{"formula": "cubic gallium aluminum nitride GaAl3N4", "sg": "P-43m", "xc": "LDA", "theoretical Eg [eV]": 3.35, "experimental value": "GaAl3N4 (alloy, P63mc): band gap 5.2 eV (film, doped, 295 K, photoluminescence)"}
{"formula": "wurtzite AlP", "sg": "P63mc", "case": "uniaxial [1-100] strain of -2%", "xc": "GW (G₀W₀@PBE)", "theoretical Eg [eV]": 2.48, "experimental value": "unstrained AlP (phase not stated): band gap 2.45 eV (approximate)"}
{"formula": "aluminum antimonide AlSb", "xc": "HSE06", "theoretical Eg [eV]": 1.84, "experimental value": "band gap 1.6 eV (300 K)"}
{"formula": "trigonal Ge3SSeTe", "sg": "P3m1", "xc": "HSE06@PBE", "theoretical Eg [eV]": 0.70}
{"formula": "orthorhombic magnesium zinc selenide MgZn3Se4", "sg": "Pmm2", "xc": "PBE+D3(BJ)", "theoretical Eg [eV]": 1.66}
{"formula": "AlIn3PAs3", "sg": "Pm", "xc": "HSE06+D3(BJ)", "theoretical Eg [eV]": 0.99}
{"formula": "monoclinic Na3Li3Cl4I2", "sg": "P2/m", "case": "+1.5% biaxial strain parallel to (100)", "xc": "PBEsol", "theoretical Eg [eV]": 2.84}
{"formula": "monoclinic Li4Cl3Br", "sg": "C2/m", "case": "+1.5% biaxial strain parallel to (001)", "xc": "PBEsol+D3(BJ)", "theoretical Eg [eV]": 5.41}